DFT results

When ordered PbZr₀.₅Ti₀.₅O₃ in No. 123 is calculated with DFT-r2SCAN, the E_f is -2.64 eV atom⁻¹.
We ran SCAN on BaYAgCuO₅ in No. 99 and found that its spin polarization near the Fermi level is -25.99 % and its largest local spin magnetic moment μ_spin is 0.317 Bohr magnetons.
When ordered Ca₀.₇₅Sr₀.₂₅ in No. 221 is calculated with optB88-vdW, the calculated energy gap is 0.00 eV.
When BaH2Cu3V2O10 in C2/m (+1% biaxial strain in the (010) plane) is calculated with DFT-PBE, the volume per atom is 12.1 Å^3/atom. Experiment gives unstrained BaH2Cu3V2O10 (C2/m) a volume of 11.64 Å³/atom (diffraction).